Computed values

crystal & space group & case & lab value & theory & remark & result \\
\hline
Co$_{2}$NiSi$_{6}$ & I4/mmm & -2% uniaxial deformation along [100] & - & DFT (LDA) & - & D(E) averaged from about 0.2 eV below to about 0.2 eV above E$_{F}$ 0.239 states/eV per atom; total energy per atom referenced to zero strain 3.579 meV per atom; uniaxial normal stress (compression negative) -4.485 GPa \\
Sc$_{2}$TaNbO$_{8}$ & I$\bar{4}$ & -3% equibiaxial strain in (001) & - & DFT-PBEsol & - & conduction-band effective mass 3.49 m_e \\
ordered Ta$_{0.5}$Nb$_{0.5}$N & Imm2 & - & - & DFT-PBE & without LO-TO splitting & highest Γ-point phonon frequency 578 cm-1 \\
rock-salt hafnium nitride & - & - & - & RPBE & - & D(E) averaged from about 0.2 eV below to about 0.2 eV above E$_{F}$ 0.316 states/eV per atom; Fermi velocity averaged over the Fermi surface 10.63 10⁵ m/s \\
K$_{2}$Li$_{8}$NbSbO$_{10}$ & P1 & - & - & DFT-r2SCAN & doubtful: it includes the strain energy of another functional's geometry & heat of formation -2.21 eV atom⁻¹ \\
LaYNb$_{2}$O$_{8}$ & C2 & applied [001]–[010] shear of +1.12% & - & DFT-PBE & doubtful & directional harmonic mean hole mass ⟨1/m$_{h}$*⟩⁻¹ 1.797 m_e \\
TaVO$_{4}$ & P2/m & - & - & PBEsol+U & not the ground state & highest spin moment of any atom 1.962 μB \\
wurtzite gallium nitride & - & - & volume = 11.52 Å³/atom (diffraction) & DFT (LDA) & - & V/N 11.2 A^3/atom \\
ScGaP$_{2}$O$_{8}$ & P$\bar{4}$ & -2% equibiaxial strain in (001) & - & DFT-PBE & doubtful & directional harmonic mean hole mass ⟨1/m$_{h}$*⟩⁻¹ 5.774 m_e \\
Ga2AlNAs2 & I-4m2 & - & - & DFT-PBEsol & - & c$_{44}$ 54.74 GPa; ν$_{H}$ 0.282; Vickers hardness (empirical model) 6.965 GPa; longitudinal sound velocity v$_{l}$ (polycrystalline) 5.534 km s⁻¹; polycrystalline transverse sound velocity 3.048 km s⁻¹; Debye temperature from elastic wave velocities 383.0 K \\
LuSc3Ga2Al2O12 & R3 & - & - & DFT-PBE & - & cell length a 5.201 angstrom; cell length c 27.35 angstrom; ρ 5.405 g/cm^3; average nearest-neighbor distance ⟨d$_{NN}$⟩ 1.960 angstrom; shortest Al–neighbor distance in the first coordination shell 1.874 angstrom; maximum distance from Al to its first-shell neighbors 2.013 angstrom \\
PbHgI$_{4}$ & R$\bar{3}$m & - & - & PBE+rVV10L & - & directional harmonic mean hole mass ⟨1/m$_{h}$*⟩⁻¹ 0.908 m_e \\
aluminum niobate (AlNbO$_{4}$) & Cmmm & +3% uniaxial deformation along [001] & - & SevenNet-l3i5 (machine-learned potential) & - & lowest zone-center optical phonon frequency (negative if imaginary) -142.2 cm-1 \\
ReSeTe & P$\bar{6}$m2 & - & - & DFT (LDA) & - & magnetic moment per atom 0.00 μB per atom \\
VN & Fm-3m & - & - & DFT-r2SCAN & - & D(E) averaged from about 0.2 eV below to about 0.2 eV above E$_{F}$ 0.848 states/eV per atom; Fermi velocity averaged over the Fermi surface 4.320 10⁵ m/s \\
perovskite potassium zinc fluoride & - & - & - & DFT-r2SCAN & - & calculated band gap E$_{g}$ 4.55 eV \\